Calculated properties

Compound, Symmetry, Case, expt., Method, Volume [Å³/atom]
Ni₂AuZn, I4/mmm, -, -, PBEsol, 12.7
In2Ga2AsSb3, P3m1, -, -, PET-OMat-S (machine-learned potential), 31.8
HfZrS₃, C2/m, +2.4% uniaxial strain along [100], -, PBEsol, 19.6
Nb₇Ni, Im-3m, -, -, HSE06, 16.9
Ag₂HgGeSeTe₃, Cm, Cm order with 50% unlike pairs, -, PBEsol, 29.8
In₄SnC₂Se, P-6m2, -, -, PET-OMat-S (machine-learned potential), 19.8
Hf₂Sn₃S₂Se₈, P3m1, +4.5% biaxial strain in the (0001) plane, -, rev-vdW-DF2, 26.3
Zr₂V₂C₃N, R-3m, -, -, r2SCAN+SOC, 10.7
β-CoGa, -, -, volume 11.92 Å³/atom (diffraction), AM05, 11.4
In₃PAs₂, Imm2, -1.6% biaxial strain in the (001) plane, -, PET-OMAD-S+D3(BJ) (machine-learned potential), 26.1
Co₂NiIn, P4/mmm, -, -, HSEsol, 13.2
Sr₄Pb₃O₁₀, I4/mmm, -, -, PBEsol, 15.5
Y₂ZnSi, P4/mmm, -, -, PBEsol, 21.1
tetragonal CsPbBr₃, -, -, CsPbBr3 (Pnma): volume 39.83 Å³/atom (diffraction), PBEsol, 39.2
Nb₇Ru, Im-3m, -, -, r2SCAN+SOC, 17.3
NaLaZr2O6, C2/c, -, -, MACE-MPA-0 (machine-learned potential), 17.5